DFT results

We ran SCAN on Li2CrCoP2 [P-4m2] (remark: doubtful) and found that its total magnetic moment per atom is 0.3 μ_B/atom.
When CaNi5 [P6/mmm] is calculated with DFT (PBEsol), the total magnetic moment per atom is 0.4 μ_B/atom.
We ran DFT-LDA on TiRhAl2 [I4/mmm] and found that its total magnetic moment per atom is 0.3 μ_B/atom.
When FeNi [Pm-3m] is calculated with DFT (r2SCAN), the total magnetic moment per atom is 1.9 μ_B/atom. Measurements on Fe0.5Ni0.5 (alloy, Fm-3m) find a saturation moment per atom of 1.69 μB (experimental value quoted from Swartzendruber et al.).
We ran PBE+D3(BJ) on cobalt(II) iodide [P4/mmm] (remark: not the ground state) and found that its total magnetic moment per atom is 0.7 μ_B/atom.
When FeCoNi [I4mm] is calculated with DFT (r2SCAN), the total magnetic moment per atom is 1.8 μ_B/atom. In experiments on Fe0.333Co0.333Ni0.333 (alloy, Fm-3m), the saturation moment per atom is 1.702 μB (5 K, SQUID magnetometry).
We ran DFT (PBE) on Mn2Co4GeSb [R-3m] and found that its total magnetic moment per atom is 1.4 μ_B/atom.
When Ru5Co [P-3m1] is calculated with DFT (PBEsol), the total magnetic moment per atom is 0.2 μ_B/atom.
When Co3NiV8 [Pm-3m] is calculated with revPBE (remark: doubtful), the total magnetic moment per atom is 0.0 μ_B/atom.
When spinel magnesium thiochromite (at a pressure of 5 GPa) is calculated with WC, the total magnetic moment per atom is 0.9 μ_B/atom.
We ran PBE+U on EuCa2InN3 [Cmcm] and found that its total magnetic moment per atom is 1.0 μ_B/atom.
We ran WC on Ni6GaAl [P4/mmm] (at 3 GPa) and found that its total magnetic moment per atom is 0.2 μ_B/atom.
When Li6CoCl8 [Fm-3m] (-0.8% isotropic strain within the (111) plane) is calculated with HSEsol, the total magnetic moment per atom is 0.2 μ_B/atom.
When ScMnGe2O7 [Cmme] is calculated with DFT (r2SCAN), the total magnetic moment per atom is 0.0 μ_B/atom.
We ran DFT (PBEsol) on lithium nickel oxide [C2/m] (+1.5% isotropic strain within the (100) plane) and found that its total magnetic moment per atom is 0.2 μ_B/atom.
We ran DFT (PBE) on Co3Ni5B4 [Amm2] (-3% isotropic strain within the (001) plane) (remark: doubtful) and found that its total magnetic moment per atom is 0.2 μ_B/atom.